GeSc2Se2Te2, nanosheet / DFT-LDA (remark: doubtful) / IP: 5.3 eV
cubic Laves phase Zn2Mg, -1% isotropic strain within the (001) plane / PET-OMAD-S (machine-learned potential) / cell volume per atom: 16 Å³ per atom [lab value: unstrained Zn2Mg (P63/mmc): volume 16.23 Å³/atom (diffraction)]
hexagonal close-packed elemental silver / MACE-MPA-0 (machine-learned potential) (remark: without LO-TO splitting) / top zone-centre optical mode: 146 cm⁻¹
TiTaC2 [P4/mmm, no. 123] / revPBE / formation energy per atom: -0.8 eV atom⁻¹
Hf7Sr [Pmm2, no. 25], ε_biax = +2.25% in the (001) plane, all other strains zero / WC / electronic DOS in a window of about ±0.2 eV centered on the Fermi energy: 0.899 states/eV per atom
BeMgSe2 [R-3m, no. 166] / GGA-PBEsol / theoretical direct gap E_g,dir: 1.424 eV
chromium diphosphide (CrP2) [P6/mmm, no. 191] / GGA-PBEsol (remark: not the ground state; without LO-TO splitting) / top zone-centre optical mode: 261 cm⁻¹
CdCl2-type cobalt(II) chloride, ε_biax = -2.25% in the (0001) plane, all other strains zero / rev-vdW-DF2 / average nearest-neighbor distance ⟨d_NN⟩: 2.395 angstrom / shortest Cl nearest-neighbour distance: 2.395 angstrom / longest Cl–X distance (X = first-shell neighbor): 2.395 angstrom
fluorite-type nickel disilicide / GFN1-xTB (tight binding) / softest optical mode frequency at q = 0 (negative if unstable): 174.8 cm⁻¹
SnZrO4 [C2, no. 5] / GGA-PBEsol / formation energy per atom: -2.3 eV atom⁻¹
GeSi3C3Sn [P3m1, no. 156], +3% isotropic strain within the (0001) plane / GGA-PBEsol / electronic DOS in a window of about ±0.2 eV centered on the Fermi energy: 0.115 states/eV per atom / average in-plane normal stress (+ tensile, − compressive): 7.428 GPa
TiCoPtCu [Pmmm] / GGA-PBEsol / formation energy per atom: -0.5 eV atom⁻¹
ordered In0.5Ga0.5Se [R3m, no. 160] / rVV10 / softest optical mode frequency at q = 0 (negative if unstable): 45.15 cm⁻¹
ordered Hf0.5Zr0.5Cl4 [P2, no. 3], ε_biax = +1.5% in the (001) plane, all other strains zero / PET-OMAD-S+D3(BJ) (machine-learned potential) / E_strain: 1.377 meV per atom / average in-plane normal stress (+ tensile, − compressive): 0.535 GPa
HfZrO4 [Pc] / HSE / theoretical direct gap E_g,dir: 5.913 eV
sodium hexafluorogallate (Na3GaF6) [Fm-3m, no. 225] / r²SCAN / crystallographic density D_x: 3.247 g/cc / average nearest-neighbor distance ⟨d_NN⟩: 2.099 angstrom / unit cell dimension a: 8.026 angstrom / mean distance between the gallium site and the 6 closest atoms: 1.883 angstrom
fluorite-type stannic oxide [Fm-3m, no. 225] / rigid-ion Morse (force field) / arithmetic mean of the Voigt and Reuss shear moduli: 99.45 GPa / VRH-averaged elastic modulus E: 261.1 GPa / ΔE relative to the rutile structure: 312.0 meV per atom [lab value: SnO2 (P42/mnm): shear modulus 98 GPa (polycrystal, ultrasonic), Young's modulus 263 GPa (298 K)]
CoNiCuAl3 [Cmcm] / DFT-LDA / theoretical bandgap: 0.0 eV
BiRuLa2O6 [R3], at 2.5 GPa / vdW-DF-C09 / net spin moment: 0.1 μB per atom
Ni4Hg3Sn3 [P2/m], -1.5% biaxial strain in the (001) plane / GGA-PBE / longest Ni–X distance (X = first-shell neighbor): 3.041 angstrom / strain along the (001) plane normal: 1.976 %
Hf3N4 [I-43d] / GGA-PBEsol / crystallographic density D_x: 9.240 g/cc / average nearest-neighbor distance ⟨d_NN⟩: 2.044 angstrom / unit cell dimension a: 7.520 angstrom / mean distance between the hafnium site and the 4 closest atoms: 2.044 angstrom [lab value: Hf3N4 (cubic (c-Hf3N4), I-43d): density 13.06 g/cm³]
MgZn5Se6 [P3m1], +1.6% biaxial strain in the (10-10) plane, other dimensions held / HSE06@PBE / theoretical direct gap E_g,dir: 2.427 eV
Ba2TiSnO6 [P4/mmm], +2% uniaxial strain along [100] / GGA-PBEsol / c-axis lattice parameter: 4.051 angstrom / crystallographic density D_x: 6.595 g/cc / average nearest-neighbor distance ⟨d_NN⟩: 2.172 angstrom / shortest Ba nearest-neighbour distance: 2.855 angstrom / longest Ba–X distance (X = first-shell neighbor): 2.923 angstrom / average transverse strain: -0.448 %
TiCoNi2Ge4 [Pm] / GGA-PBEsol (remark: doubtful) / unit cell dimension a: 5.407 angstrom / cell parameter along the b axis: 3.702 angstrom